Task: estimate the r2SCAN result for ordered InP0.25Sb0.75 in R3m (biaxial ε∥ = -3%, (0001) plane).
Answer: frequency of the lowest Γ-point optical mode (negative values denote imaginary frequencies) 28.68 cm⁻¹

Task: estimate the r2SCAN result for TlRbS in R3m.
Answer: frequency of the lowest Γ-point optical mode (negative values denote imaginary frequencies) 63.66 cm⁻¹, average ε∞ 5.026 and direction-averaged n(0) 2.242

Task: estimate the PBEsol result for Al5P4As in Imm2 (at 8 GPa).
Answer: computed band gap Eg 1.10 eV

Task: estimate the MACE-MPA-0 (machine-learned potential) result for In2AgNiPd in P3m1 (remark: without LO-TO splitting).
Answer: highest phonon wavenumber at q = 0 (without LO–TO splitting) 188 cm⁻¹

Q: What does PET-OMAD-S (machine-learned potential) give for WCaSeO3 in P1 (remark: doubtful: the cell and its end members may not have kept one structure)?
A: The CaWO4–CaWSe4 mixing energy (I41/a endmembers as reference) is 103.4 meV atom⁻¹.

Task: estimate the r2SCAN result for TaSrP2O8 in C2/m (biaxial ε∥ = +1%, (001) plane).
Answer: N(E) within ~0.4 eV of EF 0.322 states/eV per atom, E_strain 0.748 meV atom⁻¹ and average in-plane normal stress (+ tensile, − compressive) 0.873 GPa

Task: estimate the evGW0@r2SCAN result for Co3KCs2Se6 in C2/m (biaxial ε∥ = -2.4%, (100) plane).
Answer: computed band gap Eg 1.64 eV

Task: estimate the vdW-DF3-opt1 result for ordered SnSe0.5Te0.5 in Pmmn.
Answer: computed band gap Eg 0.00 eV

Q: What does HISS give for SnPb2SiAs4 in I-4 (at the lattice parameters of Cd2SnSiAs4)?
A: The computed band gap Eg is 0.00 eV.

Q: What does HSE06 give for CdRbCl3 in P63/mmc (+1.5% biaxial strain parallel to (10-10), zero out-of-plane strain)?
A: The computed minimum direct band gap is 4.870 eV, the E_strain is 1.452 meV atom⁻¹ and the average in-plane normal stress (+ tensile, − compressive) is 0.491 GPa.

Task: estimate the r2SCAN result for AlGaSc3N5 in I4mm (at the lattice parameters of Sc3InAlN5).
Answer: computed minimum direct band gap 0.837 eV

Task: estimate the PBEsol result for AgNb6Ta in Pm-3.
Answer: mean atomic volume 17.7 Å3/atom

Q: What does PBEsol give for SrCsP in P4/nmm (remark: without LO-TO splitting)?
A: The highest phonon wavenumber at q = 0 (without LO–TO splitting) is 196 cm⁻¹.

Q: What does HSE06 give for Sn5PbSe6 in C2/m (strained +1.2% in shear between [001] and [010])?
A: The E_strain is 0.420 meV atom⁻¹ and the shear component of the stress tensor is 0.402 GPa.

Task: estimate the r2SCAN result for KRbBr2F2 in Cmcm.
Answer: mean bond length at the Rb site for 5-fold coordination 2.800 Å

Q: What does PET-OMat-S (machine-learned potential) give for CsRbH2Cl4 in I422?
A: The bulk modulus K is 11 GPa.

Q: What does r2SCAN give for KB2NbO6 in R-3?
A: The mean atomic volume is 12.5 Å3/atom.

Task: estimate the LDA result for MnSiO3 in Pmma (at the lattice parameters of CuSiO3).
Answer: magnetic moment per atom 1.00 μB/atom

Task: estimate the LDA result for famatinite-type Cu3AsSe4.
Answer: N(E) within ~0.4 eV of EF 0.425 states/eV per atom

Task: estimate the r2SCAN+SOC result for Pb2Cr in P6222 (remark: not the ground state).
Answer: N(E) within ~0.2 eV of EF 0.472 states/eV per atom, max. atomic spin moment ms 4.200 μ_B and maximum absolute local orbital moment 0.011 μ_B

Q: What does r2SCAN+rVV10 give for Ni4Sr2Si3Ge in Amm2?
A: The mean atomic volume is 16.8 Å3/atom.

Task: estimate the rMS-RPBEl result for RuNbSi in P-6m2 (at the lattice parameters of NbRuGe).
Answer: N(E) within ~0.2 eV of EF 0.526 states/eV per atom and Fermi velocity averaged over the Fermi surface 5.405 10⁵ m/s

Task: estimate the PBEsol result for KCuC2 in P4/mmm (remark: without LO-TO splitting).
Answer: highest phonon wavenumber at q = 0 (without LO–TO splitting) 1962 cm⁻¹
Experimentally, KCuC2 (P42/mmc) has a highest zone-centre phonon of 1959 cm⁻¹ (powder, Raman).

Task: estimate the PBEsol result for In4Ga3P7 in R3m (remark: doubtful).
Answer: static εr 14.0